Calculated properties

Crystal	Symmetry	System	Theory	Remark	Cell volume per atom [Å³/atom]	experiment
cubic intermetallic Mn2FeIn	F-43m, No. 216	-	MACE-MPA-0 (machine-learned potential)	not the ground state	14.5	-
rhombohedral Ti2CAs	R-3m, No. 166	-	SevenNet-0 (machine-learned potential)	doubtful: it relaxed to a cell whose proportions differ from the given one's by over 8%	13.5	-
Ba3AlO5	I4/mcm	-	r²SCAN	-	16.9	-
trigonal TaWSe3Te	P3m1, No. 156	-	rVV10	-	23.4	-
tetragonal potassium copper oxide (KCuO)	I4/mmm, No. 139	-	HSE	-	20.1	volume = 19.82 Å³/atom (diffraction)
GaAl2B2N5	R3m	-0.75% biaxial strain in the (0001) plane	r²SCAN	-	8.7	-
hexagonal intermetallic ZrCuSn	P63mc, No. 186	-	rSCAN	-	18.8	-
MgCrF6	R-3	-	GGA-PBEsol	doubtful	12.7	volume = 12.29 Å³/atom (diffraction)
tetragonal intermetallic CaTi2Cu3	P4/mmm, No. 123	-	r²SCAN	doubtful	16.5	-
Si	Ia-3	-1.2% uniaxial strain along [111]	GGA-PBEsol	-	17.9	unstrained Si (Ia-3): volume = 18.26 Å³/atom (diffraction)
rhombohedral AsGa3N4	R3m, No. 160	-	r2SCAN+D3(BJ)-ATM	-	12.4	-
orthorhombic titanium zirconium carbide (Ti2ZrC3)	Immm, No. 71	-	GGA-PBEsol	-	10.9	-
monoclinic NbF2Cl2	P2/c, No. 13	under 4.5 GPa	HSE06+D3(BJ)	-	17.1	-
FeCu3C6N6	P-31m	-	GGA-PBEsol	-	16.3	-
Ta2HfW3	Cmmm	-	HSE	-	17.3	-
tetragonal indium(II) oxide	I4/mmm, No. 139	-	r²SCAN	-	18.3	-
cubic lanthanum iron oxide	Pm-3m, No. 221	-	BLYP	-	12.2	LaFeO3 (Pnma): volume = 12.14 Å³/atom (275 K, diffraction)
orthorhombic Zn2CdS2Se	Cmc21, No. 36	-	GGA-PBEsol	-	21.9	-
hexagonal intermetallic AuCu	P-6m2, No. 187	-	r²SCAN	-	14.9	AuCu (P4/mmm): volume = 14.39 Å³/atom (diffraction)
Ge2N2O	Cmc21	+1% uniaxial strain along [010]	BEEF-vdW	-	14.3	unstrained Ge2N2O (Cmc21): volume = 13.68 Å³/atom (diffraction)
orthorhombic Tl3GaO4Cl4	Fmm2, No. 42	-	rVV10	-	20.4	-
tetragonal copper chromium sulfide (Cu2CrS4)	P-42m, No. 111	under biaxial strain of +1% in the (001) plane	DFT-LDA	-	18.8	-
tetragonal intermetallic KMgBi	P4/nmm, No. 129	-	PET-MAD-S 1.6 (machine-learned potential)	-	33.5	-
3C-germanium carbide	-	-	AM05	-	11.9	-
monoclinic sodium gallium arsenide (NaGaAs)	C2/m, No. 12	-	HSE	-	23.4	-
tetragonal yttrium lutetium vanadium oxide (YLuV2O8)	I-4, No. 82	-	PET-OMat-S (machine-learned potential)	-	11.9	-
tetragonal intermetallic CaLaIr2Sn2	P4mm, No. 99	-	r2SCAN+rVV10+SOC	-	23.7	-
CaYPt4Zn2	P-6m2	-	BLYP	-	20.0	-
orthorhombic intermetallic Ni2Al	Cmc21, No. 36	under 2.5 GPa	r²SCAN	-	11.5	-
tetragonal intermetallic Ru4RhAl5	P4/m, No. 83	-	GGA-PBEsol	-	13.2	-
triclinic zirconium tantalum niobium sulfide (Zr2TaNb5S12)	P1, No. 1	-	r²SCAN	-	21.5	-
ZrGe	Fm-3m	-	r²SCAN	-	20.5	-